With HSE06, we obtain for ScGe2SbTe5 (P3m1, No. 156) a calculated energy gap of 0.63 eV.
Calculations on NiMoF6 (R-3) (+2.4% uniaxial strain along [0001], other dimensions held) with PBEsol (remark: doubtful: the gap is so narrow that the bands may be crossed or inverted) yield a calculated energy gap of 0.04 eV.
With HSE06, we obtain for FeSiO3 (Pmma, No. 51) a calculated energy gap of 3.13 eV.
Calculations on α-N (Pa-3, No. 205) (started as P213) with GW (G₀W₀@HSE06) yield a calculated energy gap of 14.15 eV. Experiment gives N2 (Pa-3) an optical gap of 8.5 eV (film, 6 K, VUV absorption).
With DD-RSH-CAM, we obtain for RbCdInI4Br2 (C2, No. 5) (+1.5% biaxial strain in the (001) plane, other dimensions held) a calculated energy gap of 4.03 eV.
With HSE06, we obtain for La2YBiO4Te2 (Amm2, No. 38) (-3% uniaxial strain along [010]) a calculated energy gap of 1.70 eV.
With LDA, we obtain for C10H8N2S2 (P21/c, No. 14) (at 3 GPa) a calculated energy gap of 2.44 eV.
With GW (G₀W₀@r2SCAN), we obtain for In7GaSe4S4 (P3m1, No. 156) (-1.5% biaxial strain in the (0001) plane) a calculated energy gap of 1.85 eV.
With HISS, we obtain for ZrSc2Ti3Sn3 (Amm2) (remark: doubtful: it relaxed to a cell whose proportions differ from the given one's by over 8%) a calculated energy gap of 0.00 eV.
With SOGGA, we obtain for Ge2SiC2 (C2/m, No. 12) a calculated energy gap of 0.00 eV.
With HSE06, we obtain for Sc6Co3AsP2 (C2, No. 5) (at 7.5 GPa) a calculated energy gap of 0.00 eV.
With r2SCAN, we obtain for A15 V3Pd (+2.25% shear strain between [001] and [110]) a calculated energy gap of 0.00 eV. In the lab, unstrained V3Pd (A15, Pm-3n) shows a band gap of 0 eV (a metal, no gap).
With HSE06, we obtain for the indium selenide InSe (I4/mmm, No. 139) (-2% biaxial strain in the (110) plane) (remark: doubtful) a calculated energy gap of 0.24 eV. Measurements on unstrained InSe (phase not stated) find a band gap of 1.2 eV (approximate).
Calculations on the Ru-Al-Cu-Ni compound Ru6Al4CuNi (P3m1, No. 156) with HSE06 yield a calculated energy gap of 0.00 eV.
With TASK, we obtain for C5H10N2O7P2 (P-1, No. 2) (at 2 GPa) a calculated energy gap of 5.54 eV.
With B3LYP, we obtain for the cesium lanthanum cadmium telluride CsLaCdTe3 (Cmcm, No. 63) a calculated energy gap of 2.86 eV.
With HSE06, we obtain for the cobalt magnesium silicide Co2MgSi (Fm-3m, No. 225) a calculated energy gap of 0.00 eV.
Calculations on the Y-Hf compound Y4Hf3 (I4/mmm, No. 139) with rMS-RPBEl yield a calculated energy gap of 0.00 eV.
Calculations on the sodium rhodium oxide Na3RhO4 (I4/mmm, No. 139) with AM05 yield a calculated energy gap of 0.00 eV.
With r2SCAN, we obtain for BeZnSe2 (Cc) a calculated energy gap of 3.05 eV.
Calculations on the magnesium cadmium zinc telluride MgCdZn2Te4 (I-4m2, No. 119) with sX-LDA yield a calculated energy gap of 0.00 eV.
With r2SCAN+D3(BJ)-ATM, we obtain for C4H6I2N2Zn (Cmcm, No. 63) (at 1 GPa) a calculated energy gap of 4.14 eV.
With LDA, we obtain for the lithium silver oxide Li5AgO4 (C2/m, No. 12) a calculated energy gap of 1.39 eV.
Calculations on the indium gallium aluminum arsenide InGa2Al3As6 (P3m1, No. 156) (-1.6% uniaxial strain along [11-20]) with r2SCAN yield a calculated energy gap of 0.96 eV.
Calculations on the magnesium vanadium zirconium oxide MgV2ZrO6 (R3, No. 146) (no spin) with HSE06 yield a calculated energy gap of 0.27 eV.
Calculations on TlPbGeO3F (P-6m2, No. 187) with HSE06 yield a calculated energy gap of 3.34 eV.
With PBEsol, we obtain for the W-Co-Ir compound W2CoIr (Pmma, No. 51) (-0.75% biaxial strain in the (010) plane) a calculated energy gap of 0.00 eV.
Calculations on Zr4SnC2Sb (P-6m2, No. 187) (at 3 GPa) with AM05 yield a calculated energy gap of 0.00 eV.
With LDA, we obtain for TaTiMoPd (P4mm) (on the lattice of HfTiMoPd) a calculated energy gap of 0.00 eV.
Calculations on Fe4Si3Ge3 (C222) (-0.75% uniaxial strain along [001]) with HSE06 yield a calculated energy gap of 0.74 eV.
With PBEsol, we obtain for the barium silver germanide BaAg2Ge2 (I4/mmm, No. 139) a calculated energy gap of 0.00 eV.
With HSE06, we obtain for the Mo-Ag compound MoAg2 (Immm, No. 71) a calculated energy gap of 0.00 eV.